First-principles data

formula  symmetry  case  method  atomic volume [Å³ per atom]  experimental value
orthorhombic ordered PtGe0.5Si0.5  #31  -  DFT-PBEsol  15.6  -
rhombohedral Mg5Hg2S6Te  #160  -  PET-OMat-S (machine-learned potential)  25.6  -
B1 LaAs  -  -  DFT-PBE  29.7  volume 28.72 Å³/atom (diffraction)
monoclinic VHfCr4C4  #12  -  PET-OMat-S (machine-learned potential)  10.4  -
rhombohedral AlVCSi  #160  -  PET-OMat-S (machine-learned potential)  12.0  -
monoclinic Cr2CuAgSe4  #8  (001) biaxial strain, ε = +2%  DFT (LDA)  19.0  -
tetragonal Sn4As  #139  -  PBE+rVV10L  25.5  -
trigonal WMoScCsO8  #156  -  RPBE  22.9  -
zinc blende GaSb  #216  -  optB88-vdW  30.5  -
PNbS5  Pm  -  DFT-PBE  28.8  -
trigonal AlGa3In2As6  #156  (0001) biaxial strain, ε = -0.5%  DFT (LDA)  23.8  -
orthorhombic ordered K0.5Li0.5AuS  #38  (001) biaxial strain, ε = +1.6%  PBE+D3(BJ)  23.9  -
monoclinic Ge2SiC  #8  -  MACE-MPA-0 (machine-learned potential)  16.2  -
cubic Mg2SiO4  #227  -  PET-OMat-S (machine-learned potential)  9.7  volume 9.36 Å³/atom (diffraction)
orthorhombic NbTaZrN3  #38  +0.75% strain applied along the [100] axis  DFT-PBEsol  10.9  -
orthorhombic ordered GeS0.5Se0.5  #31  -  rev-vdW-DF2  22.3  -
orthorhombic RhRu5  #25  -  DFT-r2SCAN  13.5  -
ZrAl3-type InPd3  #139  initially I4/mmm, polymorph 1  DFT-PBEsol  15.6  -
monoclinic Ni2BaGeAs  #8  -  DFT-PBEsol  19.5  -
CsCl-type CuZr  -  -  EAM (force field)  16.2  -
orthorhombic SnCuAg2  #25  -  PET-MAD-S 1.6 (machine-learned potential)  17.3  -
monoclinic ordered Hf0.25Zr0.5Ti0.25N  #12  +1% strain applied along the [001] axis  PET-MAD-S 1.6 (machine-learned potential)  11.5  -
tetragonal Mg3F2Br4  #139  (001) biaxial strain, ε = -1.2%  DFT-PBEsol  24.5  -
Al2SbAs  F-43m  -  PET-OMAD-S+D3(BJ) (machine-learned potential)  25.1  -